Simulation summary

Mn3Sn (P63/mmc); GGA-PBEsol; Mn spin moment 1.81 Bohr magnetons; vs observed: ordered moment = 3 μB (hexagonal, AB-stacked breathing kagome, for Mn, neutron diffraction)
orthorhombic Ba3Tb2P4S16 (Pbcn), on the r2SCAN structure; r2SCAN with independent particles and HSE06's gap, where absorption reaches 1 per μm (remark: 4f levels left out); calculated Eg^opt 3.56 eV
tetragonal RbPb2Br5 (I4/mcm); r2SCAN0; V/N 33.2 A^3/atom; vs observed: volume = 32.05 Å³/atom (diffraction)
orthorhombic Ba2BiInS5 (Cmc21), on the r2SCAN+rVV10 structure; evGW0; calculated Eg 2.70 eV; vs observed: optical gap = 1.55 eV (powder, 298 K, diffuse reflectance)
C15 CsBi2; revPBE+D3; vL 2.38 km/s; S-wave velocity VS 1.24 km/s; Debye temperature TD 123 K; vs observed: Debye temperature = 123 K (single crystal, calorimetric, low-temperature specific heat)
skutterudite CoP3; r2SCAN-L; calculated Eg 0.00 eV; vs observed: optical gap = 0.45 eV (at an unstated temperature)
CsLu7Se11 (Cmce); r2SCANh; calculated minimum direct band gap 2.55 eV
MnBr2 (P-3m1); rVV10; unit cell dimension a 3.872 Å; cell parameter along the c axis 6.180 Å; vs observed: a = 3.869 Å (CdI2 type)
NaCl-type InTe; rev-vdW-DF2; TO phonon frequency at Γ 85.0 cm⁻¹
1T-PtS2 (P-3m1); r2SCAN0; top Γ-point phonon frequency ν_max with the long-range dipole-dipole (LO-TO) correction 358 cm⁻¹
triclinic TlInP2Se6 (P-1); rev-vdW-DF2; E_f -0.26 eV/atom
Li3BO3 (P21/c); r2SCAN0; V/N 8.4 A^3/atom; vs observed: volume = 8.74 Å³/atom (diffraction)
AsSeI (P21/c); r2SCAN+rVV10, corrected for spin-orbit coupling; calculated Eg 1.54 eV
wulfenite (PbMoO4) (I41/a); GGA-PBE (remark: without LO-TO splitting); ω_max(Γ) 856 cm⁻¹; vs observed: highest zone-centre phonon = 866 cm⁻¹ (powder, Raman)
orthorhombic CsSmGeSe4 (P212121); revPBE; unit cell dimension a 6.975 Å; unit-cell edge length b 7.282 Å; cell parameter along the c axis 19.362 Å; vs observed: a = 6.707, b = 7.067, c = 18.334 Å (298 K, diffraction, on the paper's own axes)
tetragonal rutile SnO2; HSEsol (remark: without LO-TO splitting); ω_max(Γ) 792 cm⁻¹; vs observed: highest zone-centre phonon = 777 cm⁻¹ (rutile, single crystal, B2g mode)
monoclinic Bi2CdS4 (C2/m); r2SCANh; calculated Eg 2.23 eV
monoclinic NaAsS2 (P21/c); rev-vdW-DF2; unit cell dimension a 5.798 Å; unit-cell edge length b 11.434 Å; cell parameter along the c axis 5.580 Å; β 90.44 deg
TlSe-type TlS; vdW-DF3-opt2; V/N 26.0 A^3/atom; vs observed: volume = 25.76 Å³/atom (diffraction)
MgAl2O4 spinel; r²SCAN; unit cell dimension a 8.077 Å; vs observed: a = 8.09 Å
sulvanite Cu3NbSe4; revPBE+D3; V/N 20.9 A^3/atom
ErAu2 (I4/mmm); revPBE; E_f -0.88 eV/atom
tetragonal PbTiO3 (P4mm), on the r2SCAN structure; LC-ωPBE; calculated minimum direct band gap 8.68 eV
zinc-blende AlP (F-43m); AM05; unit cell dimension a 5.479 Å; vs observed: a = 5.47 Å (zincblende, 298 K)